Simulation summary

DFT-PBE predicts that KIr2S4 (P2/m) (no spin) has a formation energy from the elements of -0.57 eV per atom.
DFT-r2SCAN predicts that Tl3Pd2NiY3 (P-62m, no. 189) has a formation energy from the elements of -0.62 eV per atom.
r2SCAN+U+rVV10 predicts that MnRe2O8 (C2/m) has a formation energy from the elements of -1.89 eV per atom.
r2SCAN+U gives V2SiO4 (Pmma, no. 51) a mean atomic volume of 10.6 Å^3/atom.
r2SCAN+rVV10 predicts that Ba2SbCl (Pnma, no. 62) (gap: HSE06, wavelength: 589, thickness: 500) has a theoretical Kane energy at the minimum direct band gap of 1.80 eV.
DFT-r2SCAN predicts that U6C5As3 (C2/m) has a max. atomic moment of 1.96 Bohr magnetons, a saturation magnetization of 0.20 T, a magnitude of the spin polarization at the Fermi level of 19 % and an energy gain of the FM state over the most stable alternative spin configuration of -19 meV per magnetic atom.
DFT-PBE gives Os5Ta2Ti (P4/mmm, no. 123) a magnetic moment per atom of 0.00 μ_B/atom.
r2SCAN+rVV10 predicts that InLaS2 (R-3m, no. 166) has a formation energy from the elements of -1.62 eV per atom.
r2SCAN+U predicts that MnO (Amm2) has a mean atomic volume of 13.1 Å^3/atom. Measurements on MnO (Fm-3m) find a volume of 10.97 Å³/atom (diffraction).
r2SCAN+rVV10 gives ZnLiKS2 (I-4m2, no. 119) a theoretical energy band gap of 3.13 eV.
DFT-PBE predicts that Co7Mg6 (R-3m, no. 166) has a magnetic moment per atom of 0.00 μ_B/atom.
r2SCAN+rVV10 predicts that LaAl(BO3)2 (C2) (no spin) has a formation energy from the elements of -3.10 eV per atom.
r2SCAN+rVV10 gives ZnKP (R-3m, no. 166) a magnetic moment per atom of 0.00 μ_B/atom.
r2SCAN+U predicts that MnPb2TeO6 (R3, no. 146) has a ρ_calc of 8.57 g/cm³ and an E_compound − E_competing phases of 9 meV atom⁻¹. In the lab, MnPb2TeO6 (cubic, Fm-3m) shows a density of 8.643 g/cm³ (single crystal, X-ray density).
DFT-r2SCAN gives ThSrBaO4 (Cmc2_1, no. 36) a formation energy from the elements of -3.34 eV per atom.
r2SCAN+rVV10 predicts that CsAlCl4 (I-4) has a magnetic moment per atom of 0.00 μ_B/atom.
r2SCAN+rVV10 gives monoclinic Ag2Te a theoretical energy band gap of 0.00 eV. Experimentally, it has a band gap of 0.06 eV.
r2SCAN+rVV10 gives NbLiN2 (Pnma, no. 62) a ρ_calc of 4.54 g/cm³, an E_compound − E_competing phases of 8 meV atom⁻¹ and a cohesive energy (E_coh) of 5.67 eV per atom.
G0W0@HSE06 predicts that LaLi3Sb2 (P-3m1, no. 164) (start: HSE06) has a min. E_g^dir (G0W0, HSE06 start) of 1.36 eV and a difference between the lowest direct and fundamental band gaps (E_dir − E_g) from G₀W₀ on top of HSE06 of 0.82 eV.
DD-r2SCANH with spin-orbit coupling gives Cs2CuScCl6 (Fm-3m) a theoretical energy band gap of 4.85 eV.
DFT-PBE gives hexagonal BiNa3 (P6_3/mmc, no. 194) a mean atomic volume of 31.7 Å^3/atom.
DFT-HSE06 predicts that CsCoCl4 (P-1) has a theoretical energy band gap of 3.07 eV.
r2SCAN+rVV10 gives MnSe2 (Pnnm, no. 58) a mean atomic volume of 21.9 Å^3/atom. In experiments on MnSe2 (Pa-3), the volume is 22.02 Å³/atom (diffraction).
r2SCAN fit to orders, mean field gives Tl2HgPdF6 (Fm-3m) (transition: Néel) a mean-field T_N from exchange constants fitted to magnetic orderings of 161 K.